{"compound": "ZrIrLiAl", "space_group": "F-43m", "system": "on the lattice of ZrIrCuAl", "method": "DFT-PBEsol", "lowest zone-center optical phonon frequency (negative if imaginary) [cm^-1]": 158.4}
{"compound": "cesium yttrium indium bromide CsYIn2Br6", "space_group": "R3", "method": "PET-OMat-S (machine-learned potential)", "K0 [GPa]": 11}
{"compound": "Hf-Hg-Cu compound HfHgCu4", "space_group": "F-43m", "method": "MACE-MPA-0 (machine-learned potential)", "modulus of rigidity (Hill average) [GPa]": 55.24, "Young's modulus (Voigt–Reuss–Hill average) [GPa]": 145.3, "elastic stiffness c11 [GPa]": 190.3, "elastic stiffness c12 [GPa]": 100.9, "elastic stiffness c44 [GPa]": 63.62, "Poisson's ratio (Hill)": 0.315}
{"compound": "Ti-Cu-Al compound Ti2CuAl3", "space_group": "R-3m", "system": "+2.25% (11-20) biaxial strain, out-of-plane dimension fixed", "method": "r2SCAN+D3(BJ)", "DOS near EF (about ±0.2 eV) [states/eV per atom]": 0.456, "spin polarization around the Fermi energy [%]": -42.48, "maximum spin magnetic moment on a single atom [Bohr magnetons]": 0.829, "total energy per atom referenced to zero strain [meV/atom]": 14.88, "⟨σ∥⟩ (tension positive) [GPa]": 6.790}
{"compound": "yttrium scandium indium nitride Y3Sc2InN6", "space_group": "C2/m", "system": "+1.2% uniaxial strain parallel to [010]", "method": "DFT-PBEsol", "remark": "without LO-TO splitting", "top zone-centre optical mode [cm^-1]": 594}
{"compound": "Ru-Ir-Ni-Al compound Ru2IrNi2Al5", "space_group": "P4mm", "system": "+1.5% uniaxial strain parallel to [100]", "method": "DFT-r2SCAN", "cell length c [Å]": 14.34, "volumetric mass density [g/cc]": 8.390, "nearest-neighbor distance averaged over all atoms [Å]": 2.528, "shortest Al–neighbor distance in the first coordination shell [Å]": 2.488, "largest Al–ligand distance in the first coordination shell [Å]": 3.033, "average lateral strain [%]": -0.450}
{"compound": "Mg-Pd-In compound MgPd2In3", "space_group": "P6/mmm", "method": "DFT-HSE06", "DOS near EF (about ±0.2 eV) [states/eV per atom]": 0.302, "elastic stiffness c11 [GPa]": 63.78, "elastic stiffness c12 [GPa]": 80.33, "elastic stiffness c13 [GPa]": 75.97, "elastic stiffness c33 [GPa]": 152.6, "elastic stiffness c44 [GPa]": 46.05}
{"compound": "magnesium cadmium zinc telluride MgCd2ZnTe4", "space_group": "Cm", "method": "DFT-PBEsol", "heat of formation [eV per atom]": -0.48}
{"compound": "AgPtCu4", "space_group": "F-43m", "method": "DFT (LDA)", "heat of formation [eV per atom]": 0.01}
{"compound": "MgGeO3", "space_group": "Pmma", "method": "DFT (LDA)", "remark": "doubtful: it includes the strain energy of another functional's geometry", "E − E(R-3) [meV/atom]": 163.6}
{"compound": "V-Ni compound VNi2", "space_group": "Cmcm", "method": "DFT-HSE06", "magnetic moment [Bohr magnetons per atom]": 0.44}
{"compound": "Mg-Mo-Ru-Ir compound MgMoRuIr", "space_group": "F-43m", "system": "at the lattice parameters of MgTaRuIr", "method": "DFT-PBEsol", "magnetic moment [Bohr magnetons per atom]": 0.00}
{"compound": "Pd (palladium)", "method": "DFT-r2SCAN", "DOS near EF (about ±0.2 eV) [states/eV per atom]": 2.146, "average band velocity magnitude at EF [10⁵ m/s]": 2.938, "unscreened plasma energy averaged over polarisation directions [eV]": 7.285, "directionally averaged resistivity–mean free path product [10⁻¹⁶ Ω m²]": 4.490, "experimental value": "plasma energy = 6.5 eV (crystalline, Drude range up to 0.16 eV, damping 0.16 eV, optical)"}
{"compound": "LaPtSn3", "space_group": "I4mm", "method": "rev-vdW-DF2", "mean atomic volume [A^3/atom]": 26.9}
{"compound": "Cd2PbSe2S2", "space_group": "Fmm2", "method": "HISS+SOC", "theoretical band-gap energy [eV]": 1.58}
{"compound": "In4NAs3", "space_group": "R3m", "method": "DFT-PBEsol", "lowest zone-center optical phonon frequency (negative if imaginary) [cm^-1]": 32.22}
{"compound": "Nb-Al compound NbAl", "space_group": "C2/m", "method": "PET-OMat-S (machine-learned potential)", "Γ-point frequency of the computational cell's topmost phonon branch [cm^-1]": 313.9}
{"compound": "palladium aluminum silicide PdAl4Si", "space_group": "P4/mmm", "method": "r2SCAN+rVV10", "theoretical band-gap energy [eV]": 0.00}
{"compound": "Hf2SnS2Se4", "space_group": "P3m1", "method": "DD-r2SCANH+SOC", "theoretical band-gap energy [eV]": 1.08}
{"compound": "NbWMo2", "space_group": "F-43m", "method": "DFT-PBEsol", "K0 [GPa]": 267}
{"compound": "ZrPd2Au", "space_group": "I4/mmm", "method": "DFT-PBEsol", "K0 [GPa]": 189}
{"compound": "cesium silver chloride Cs5AgCl4", "space_group": "I4/mmm", "system": "-1.6% uniaxial strain parallel to [001]", "method": "LMBJ", "theoretical minimum direct energy gap [eV]": 1.650}
{"compound": "Ti3Ta2NbMn3Ru3", "space_group": "Cmm2", "method": "DFT-HSE06", "mean atomic volume [A^3/atom]": 14.2}
{"compound": "ordered GaP0.5As0.5", "space_group": "P2_1/m", "method": "GW (G0W0@PBEsol)", "theoretical band-gap energy [eV]": 0.89, "experimental value": "GaP0.5As0.5 (alloy, F-43m): band gap = 2.0 eV (300 K)"}
{"compound": "Cs2PuCl6 (dicesium hexachloroplutonate)", "space_group": "P-3m1", "method": "DFT-HSE06", "maximum spin magnetic moment on a single atom [Bohr magnetons]": 4.244}
{"compound": "CaAgGaSe2S", "space_group": "P1", "method": "SOGGA11", "me* [m_e]": 0.25}
{"compound": "Sn2Pb2CGe3", "space_group": "Pmm2", "method": "vdW-DF3-opt2", "heat of formation [eV per atom]": 0.52}
{"compound": "zirconium tantalum niobium nitride ZrTaNb4N6", "space_group": "P-6m2", "method": "DFT (LDA)", "mean atomic volume [A^3/atom]": 10.6}
{"compound": "NbP2 (niobium diphosphide)", "space_group": "C2/m", "method": "DFT-r2SCAN", "mean atomic volume [A^3/atom]": 16.1}
{"compound": "Nb-Ir compound Nb5Ir", "space_group": "Cmmm", "system": "at the lattice parameters of V5Ir", "method": "DFT-r2SCAN", "nearest-neighbor distance averaged over all atoms [Å]": 2.547, "average first-shell bond length around the Nb site [Å]": 2.672}
{"compound": "Ba4SeS2Te", "space_group": "Pmmm", "method": "MGGAC", "remark": "doubtful", "me* [m_e]": 0.42}
{"compound": "yttrium scandium tungsten oxide Y5ScWO12", "space_group": "P1", "method": "DFT-r2SCAN", "remark": "doubtful", "me* [m_e]": 4.08}